Simulation summary

Within PBE0@PBE, tetragonal AlGa2P3 (I-4m2, no. 119) (external pressure of 4 GPa) is found to have a calculated band gap of 2.85 eV.
tetragonal AlFeLa2O6 (P4/mmm, no. 123) was studied in LDA, where its formation energy equals -3.20 eV/atom.
Within PBEsol, a sheet of ReW2S5Se is found to have a net magnetic moment of 0.04 μB/atom.
Within r2SCAN, HfWC (P3m1) is found to have a density of states within about 0.2 eV of the Fermi level of 0.244 states/eV per atom, a mean Fermi velocity of 2.325 10⁵ m/s, a shear modulus (Hill average) of 129.0 GPa, a Young's modulus (Hill average) of 330.9 GPa, an elastic constant C11 of 441.4 GPa and an elastic constant C12 of 169.0 GPa.
rhombohedral AgEuO2 (R-3m, no. 166) was studied in r2SCAN, where its largest spin moment on one atom equals 5.925 μB.
A sheet of Al4N3Cl3 was studied in LDA, where its mean distance to the nearest neighbour equals 1.906 Å, its height between the outermost atoms equals 5.484 Å, its lattice constant a equals 3.166 Å, its lattice constant b equals 15.57 Å and its mean distance from the Al site to its first shell of neighbours equals 1.868 Å.
Within PBEsol, GaNb2AsS4 (P-3m1) (remark: doubtful: it includes the strain energy of another functional's geometry) is found to have a formation energy of -0.81 eV/atom.
Within PBE0@PBE, trigonal GeBrI (P3m1, no. 156) is found to have a calculated band gap of 3.51 eV.
Within PBE+D3(BJ), hexagonal GaInS2 (P-6m2, no. 187) (biaxial ε_∥ = +1.5%, (0001) plane) is found to have a volume of 24.4 Å³/atom.
monoclinic Nb2YLaO8 (C2, no. 5) (biaxial ε_∥ = +3%, (010) plane) was studied in PBEsol, where its lattice constant a equals 7.327 Å, its lattice constant b equals 10.90 Å, its lattice constant c equals 5.261 Å, its density equals 5.638 g/cm³, its mean distance to the nearest neighbour equals 1.977 Å and its shortest distance from O to its first shell of neighbours equals 1.853 Å.
cubic SrHF (F-43m, no. 216) (under biaxial strain of +1.5% in the (001) plane, other dimensions fixed) was studied in HSE06@PBE, where its calculated band gap equals 5.81 eV.
A sheet of GeSe (both in-plane lattice constants changed by +6%) was studied in SevenNet-0 (machine-learned potential), where its energy relative to the unstrained cell equals 31.80 meV/atom and its mean in-plane stress, positive in tension equals 1.715 N/m.
rhombohedral TaAsI (R3m, no. 160) (external pressure of 1 GPa) was studied in rVV10, where its calculated band gap equals 0.00 eV.
Within PBE, cubic ZnMg3O4 (Pm-3m, no. 221) is found to have an energy relative to the P3m1 structure of -30.53 meV/atom.
Cd2ZnTe3 (I-4m2) was studied in LDA, where its volume equals 31.3 Å³/atom.
Within PBE, orthorhombic ZrPbO3 (Pnma, no. 62) (under uniaxial strain of +3% in the [010] direction, other dimensions fixed) is found to have a mean electron effective mass of 0.41 m_e.
Within optB88-vdW, orthorhombic InSc5N6 (Cmmm, no. 65) is found to have a mean electron effective mass of 0.29 m_e.
tetragonal GeTiO3 (P4mm, no. 99) was studied in HSE06, where its calculated band gap equals 3.01 eV.
tetragonal TaLaO4 (P-4m2, no. 115) was studied in rSCAN, where its volume equals 12.5 Å³/atom. Measurements on TaLaO4 (Cmc21) find a volume of 13.72 Å³/atom (diffraction).
Within LDA, hexagonal WSi2 (remark: without LO-TO splitting) is found to have a highest zone-center phonon frequency of 421 cm-1. When WSi2 (I4/mmm) is measured, the highest zone-centre phonon is 450 cm⁻¹ (film, Raman scattering).
hexagonal AuNaTe (P6_3/mmc, no. 194) was studied in PBE+D3(BJ) (remark: without LO-TO splitting), where its highest zone-center phonon frequency equals 157 cm-1.
cubic TiBaO3 (Pm-3m, no. 221) was studied in GW (G₀W₀@PBEsol), where its calculated smallest direct gap equals 3.248 eV. In the lab, it shows a band gap of 3.41 eV (thermal gap from high-temperature equilibrium conductivity (above 600 C), conductivity minimum vs PO2).
Within PBE, spinel Cr2CdS4 (Fd-3m, no. 227) (biaxial ε_∥ = +1.5%, (001) plane) is found to have a lowest optical phonon at the zone centre (negative if imaginary) of 88.03 cm⁻¹.
Within PBE, LaVO3 (Pnma) (+1% biaxial strain in the (001) plane, other dimensions held) is found to have a net magnetic moment of 0.40 μB/atom.
ZrGa2-type Al2Ti (biaxial ε_∥ = +0.75%, (001) plane) was studied in PBEsol, where its density of states within about 0.2 eV of the Fermi level equals 0.449 states/eV per atom, its energy relative to the unstrained cell equals 1.135 meV/atom and its mean in-plane stress, positive in tension equals 1.651 GPa.
Within HSE06@PBE, monoclinic Sn4Ge4Se7Te (Pm, no. 6) (uniaxially strained by +2% along [100]) is found to have a calculated smallest direct gap of 1.184 eV.
SnGeO4 (Cmmm) was studied in r2SCAN (remark: without LO-TO splitting), where its highest zone-center phonon frequency equals 808 cm-1.
SrCr3Fe4O12 (Im-3) was studied in PBE+U, where its largest spin moment on one atom equals 4.210 μB.
tetragonal HfZrSr2O6 (P4mm, no. 99) was studied in PBEsol, where its mean electron effective mass equals 0.57 m_e.
Within PBEsol, FeB (Pnma) (-3% uniaxial strain along [100]) is found to have a net magnetic moment of 0.53 μB/atom. Experiment gives unstrained FeB (Pnma) a saturation moment per atom of 0.549 μB (powder, magnetometry).
Within PBEsol, rhombohedral RuZrN2 (R-3m, no. 166) is found to have a formation energy of -0.91 eV/atom.
tetragonal Bi2GaTl (P4/mmm, no. 123) was studied in PBE, where its volume equals 29.6 Å³/atom.